According to HSE06@PBE, alpha-ZnP₂ has a theoretical VBM–CBM gap of 2.1 eV. In the lab, it shows a band gap of 2.14 eV (300 K, indirect absorption edge).

According to PBE, the (001) surface plane of theta-Al₂O₃ (film 11.0 angstroms in thickness) has a theoretical VBM–CBM gap of 2.7 eV. As measured, bulk Al2O3 (θ, C2/m) has a band gap of 7.4 eV.

According to HSE06@PBE, the (101̄0) surface plane of ZnO (film 5.6 angstroms in thickness) has a theoretical VBM–CBM gap of 3.0 eV. As measured, bulk ZnO (adamantine, P63mc) has a band gap of 3.3 eV (300 K).

At the HSEsol level, a nanosheet of TiZrHf₂N₄Br₄ (#42) (1L) shows a theoretical VBM–CBM gap of 2.5 eV.

At the HSE06@PBE level, the (100) surface plane of BeLiP (#129) (film 9.0 angstroms in thickness) shows a theoretical VBM–CBM gap of 2.0 eV.

At the PBE+D3(BJ) level, Ga₂SeS (#164) shows a theoretical VBM–CBM gap of 1.2 eV.

According to WC, AlGaO₃ (#148) has a theoretical VBM–CBM gap of 3.7 eV. As measured, AlGaO3 (alloy, R-3c) has a band gap of 6.45 eV (film, XPS energy-loss onset).

According to LDA, NiCoGe₂ (#26) has a theoretical VBM–CBM gap of 0.0 eV.

At the HSE06@PBE level, the (112̄0) surface plane of Cd₂SeTe (#156) (film 9.1 angstroms in thickness) shows a theoretical VBM–CBM gap of 2.1 eV.

At the PBE+D3 level, the (10-11) surface of lonsdaleite (C) (P63/mmc) (16.4 Å film, hydrogen-capped) shows a theoretical VBM–CBM gap of 2.1 eV. In experiments on bulk C (phase not stated), the band gap is 5.4 eV.

According to rev-vdW-DF2, ScThAs₂ (#123) has a theoretical VBM–CBM gap of 0.0 eV.

According to HSE06@PBE, a nanosheet of rhombohedral MoS₂ (2 monolayers) (remark: doubtful: the step to a band edge, which was taken from another method's bands, may not hold here) has a theoretical VBM–CBM gap of 1.8 eV.

According to PBE, the (100) surface plane of NiLiP (#129) (film 5.6 angstroms in thickness) has a theoretical VBM–CBM gap of 0.0 eV.

At the HSE06 level, the (0001) surface plane of C40 MoSi₂ (film 4.4 angstroms in thickness) shows a theoretical VBM–CBM gap of 0.0 eV.

At the r2SCANh level, SnGeO₄ (#65) shows a theoretical VBM–CBM gap of 2.6 eV.

According to r2SCAN, the (0001) surface plane of CrSi2-type TaGe₂ (film 6.7 angstroms in thickness) has a theoretical VBM–CBM gap of 0.0 eV. In the lab, bulk TaGe2 (C40, P6222) shows a band gap of 0 eV (a metal, no gap).

According to HSE06@PBE, a nanosheet of Sb₄Te₅Se has a theoretical VBM–CBM gap of 1.2 eV.

According to HSE06, a (001)-oriented slab of TiO₂ (thickness of about 14 Å, with substitution of the outermost O by S) has a theoretical VBM–CBM gap of 3.1 eV.

At the PBEsol level, the (11-20) surface of Cd2Zn3S5 (R3m) (7.8 Å film) shows a theoretical VBM–CBM gap of 2.2 eV.

At the r2SCAN level, the (101̄0) surface plane of beta-BiKS₂ (film 4.8 angstroms in thickness) shows a theoretical VBM–CBM gap of 0.8 eV. As measured, BiKS2 (R-3m) has an optical gap of 1.55 eV (at room temperature, by diffuse reflectance, on a powder).

According to PBEsol, Mg2ZnSi2 (P2/c) has a theoretical VBM–CBM gap of 0.0 eV.

At the GLLB-SC level, the (100) surface of BaCdPF (P4/nmm) (4.3 Å film) shows a theoretical VBM–CBM gap of 2.6 eV.

According to HSE06@PBE, the (010) surface plane of AlGaAsP (#8) (film 17.7 angstroms in thickness) has a theoretical VBM–CBM gap of 1.7 eV.

At the LDA level, a sheet of SbVC2 (R3m) (2 layers) shows a theoretical VBM–CBM gap of 0.2 eV.